Simulation summary

At the MACE-MPA-0 (machine-learned potential) level, Fe$_{2}$Pd$_{7}$ in P$\bar{3}$1m (remark: without LO-TO splitting) shows a highest optical phonon frequency at Γ of 227 cm-1.
At the SevenNet-0 (machine-learned potential) level, ScTi$_{2}$NiO$_{6}$ in R3 (remark: without LO-TO splitting) shows a highest optical phonon frequency at Γ of 472 cm-1.
According to PBEsol, SnMg$_{2}$F$_{6}$ in P$\bar{6}$2m (-0.5% strain applied along the [0001] axis) (remark: without LO-TO splitting) has a highest optical phonon frequency at Γ of 456 cm-1.
According to PET-OMat-S (machine-learned potential), LuB$_{12}$ in Fm$\bar{3}$m (remark: without LO-TO splitting) has a highest optical phonon frequency at Γ of 1047 cm-1. When it is measured, the highest zone-centre phonon is 1060 cm⁻¹ (single crystal, Raman scattering).
According to LDA, Ba$_{2}$CaSb$_{2}$ in P$\bar{3}$m1 (remark: without LO-TO splitting) has a highest optical phonon frequency at Γ of 132 cm-1.
According to HSE06, Mg$_{6}$SnSiNF in F$\bar{4}$3m (remark: without LO-TO splitting) has a highest optical phonon frequency at Γ of 547 cm-1.
At the MACE-MPA-0 (machine-learned potential) level, Ni$_{3}$Fe$_{2}$Co in Cm (remark: without LO-TO splitting) shows a highest optical phonon frequency at Γ of 239 cm-1.
According to EAM (force field), TiTa$_{4}$W$_{5}$ in P4/mmm (remark: without LO-TO splitting) has a highest optical phonon frequency at Γ of 249 cm-1.
At the GFN1-xTB (tight binding) level, Si$_{2}$GeSn in Pmm2 (remark: without LO-TO splitting) shows a highest optical phonon frequency at Γ of 458 cm-1.
According to MACE-MPA-0 (machine-learned potential), Co3IrNi4 in P4/mmm (remark: without LO-TO splitting) has a highest optical phonon frequency at Γ of 240 cm-1.
At the MACE-MPA-0 (machine-learned potential) level, V$_{4}$FeZn in P4/mmm (remark: without LO-TO splitting) shows a highest optical phonon frequency at Γ of 251 cm-1.
According to r²SCAN+D3(BJ), C$_{22}$H$_{14}$N$_{2}$ in P2$_{1}$/c (remark: without LO-TO splitting) has a highest optical phonon frequency at Γ of 3569 cm-1.
According to PBEsol, FeGa6Ge2 in P-62m (remark: without LO-TO splitting) has a highest optical phonon frequency at Γ of 253 cm-1.
At the MACE-MPA-0 (machine-learned potential) level, Fe$_{4}$PtPd$_{2}$Ni$_{3}$ in P4mm (remark: without LO-TO splitting) shows a highest optical phonon frequency at Γ of 237 cm-1.
According to r2SCAN, InBN$_{2}$ in P$\bar{3}$m1 (remark: doubtful: it relaxed to a cell whose proportions differ from the given one's by over 8%; without LO-TO splitting) has a highest optical phonon frequency at Γ of 1606 cm-1.
At the PET-OMat-S (machine-learned potential) level, HfTiSi$_{2}$C$_{4}$ in P3m1 (remark: without LO-TO splitting) shows a highest optical phonon frequency at Γ of 784 cm-1.
At the LDA level, AgAu$_{4}$Sn in F$\bar{4}$3m (remark: without LO-TO splitting) shows a highest optical phonon frequency at Γ of 258 cm-1.
According to SevenNet-0 (machine-learned potential), Na$_{4}$Ta$_{3}$NbO$_{12}$ in Im$\bar{3}$m (remark: without LO-TO splitting) has a highest optical phonon frequency at Γ of 907 cm-1.
At the PBEsol level, LaCN$_{2}$Cl in P2$_{1}$/m (-3.6% isotropic strain within the (001) plane) (remark: without LO-TO splitting) shows a highest optical phonon frequency at Γ of 2118 cm-1.
At the MACE-MPA-0 (machine-learned potential) level, SrTiNiAs$_{2}$ in I$\bar{4}$m2 (remark: without LO-TO splitting) shows a highest optical phonon frequency at Γ of 252 cm-1.
At the PBEsol level, WInO$_{4}$ in Cmmm (remark: without LO-TO splitting) shows a highest optical phonon frequency at Γ of 786 cm-1.
At the PBEsol level, MnFePdNi in P2/m (remark: not the ground state; without LO-TO splitting) shows a highest optical phonon frequency at Γ of 307 cm-1.
According to r2SCAN, Si in C2/m (+3.6% biaxial strain in the (010) plane) (remark: without LO-TO splitting) has a highest optical phonon frequency at Γ of 504 cm-1. As measured, unstrained Si (Fd-3m) has a highest zone-centre phonon of 523 cm⁻¹ (298 K, Raman scattering).
At the PET-OMat-S (machine-learned potential) level, Y$_{5}$P$_{4}$S in Immm (remark: without LO-TO splitting) shows a highest optical phonon frequency at Γ of 298 cm-1.
At the PBEsol level, Mo$_{3}$Rh$_{2}$Ni in P$\bar{6}$m2 (remark: without LO-TO splitting) shows a highest optical phonon frequency at Γ of 248 cm-1.
According to PET-MAD-S 1.6 (machine-learned potential), V$_{5}$Pb in Cmmm (remark: without LO-TO splitting) has a highest optical phonon frequency at Γ of 302 cm-1.
At the PET-MAD-S 1.6 (machine-learned potential) level, Rb$_{2}$ZnHgF$_{6}$ in Fm$\bar{3}$m (remark: without LO-TO splitting) shows a highest optical phonon frequency at Γ of 496 cm-1.
According to PET-OMat-S (machine-learned potential), Ca$_{2}$Ni$_{3}$P in R$\bar{3}$m (remark: without LO-TO splitting) has a highest optical phonon frequency at Γ of 251 cm-1.
According to PET-MAD-S 1.6 (machine-learned potential), Ti$_{2}$Pt$_{3}$ in Cmcm (remark: without LO-TO splitting) has a highest optical phonon frequency at Γ of 277 cm-1.
According to PET-OMat-S (machine-learned potential), Pd$_{3}$AuZn in C2/c (remark: without LO-TO splitting) has a highest optical phonon frequency at Γ of 197 cm-1.
According to MACE-MPA-0 (machine-learned potential), AgIn3Sb2Se2 in P-4m2 (remark: without LO-TO splitting) has a highest optical phonon frequency at Γ of 178 cm-1.
According to rVV10, C$_{4}$H$_{11}$NO$_{2}$Te in Pmn2$_{1}$ (pressurized to 1.5 GPa) (remark: without LO-TO splitting) has a highest optical phonon frequency at Γ of 3254 cm-1.